Calculated properties

Task: estimate the r2SCAN result for BaMo2P2 [I4/mmm, No. 139].
Answer: volume 20.9 Å³/atom

Q: What does PBE give for vacancy-ordered double perovskite cesium hexaiodoplatinate(IV)?
A: The volume is 45.3 Å³/atom.
As measured, it has a volume of 40.73 Å³/atom (diffraction).

Q: What does PBE give for Mg2In2Te5 [C2]?
A: The volume is 36.7 Å³/atom.

Task: estimate the r2SCAN result for RbMgRu4SiAs3 [I4/mmm].
Answer: volume 19.6 Å³/atom

Task: estimate the r2SCAN result for CoMn2FeO6(OH)2 [Pm, No. 6].
Answer: volume 8.2 Å³/atom

Task: estimate the r²SCAN+U result for nickel(III) fluoride (NiF3) [P2_1/c, No. 14].
Answer: volume 11.0 Å³/atom

Task: estimate the r2SCAN result for Ba2Au15As2 [R-3m, No. 166].
Answer: volume 20.8 Å³/atom

Task: estimate the PBE result for Hf2Ir2SnTe [I-42d, No. 122].
Answer: volume 21.4 Å³/atom

Task: estimate the r2SCAN result for Pt3Ga [P4/mbm].
Answer: volume 15.0 Å³/atom
Experiment gives Pt3Ga (P4/mbm) a volume of 14.76 Å³/atom (diffraction).

Q: What does r2SCAN give for KYPb [Pnma]?
A: The volume is 36.1 Å³/atom.

Task: estimate the r²SCAN+U+rVV10 result for Tl3CrBrCl4 [C2, No. 5].
Answer: volume 27.9 Å³/atom

Q: What does r2SCAN give for YCo4Cu [Cmmm, No. 65]?
A: The volume is 13.8 Å³/atom.

Task: estimate the PBE result for K3OCl [R-3c, No. 167].
Answer: volume 28.1 Å³/atom

Task: estimate the r2SCAN result for Li2NiIn [F-43m].
Answer: volume 14.6 Å³/atom

Task: estimate the r2SCAN result for Li2CaEu2F8 [I4/mmm, No. 139].
Answer: volume 12.6 Å³/atom

Task: estimate the r²SCAN+rVV10 result for PbFeSb2Te5 [P4_2/m, No. 84].
Answer: volume 32.9 Å³/atom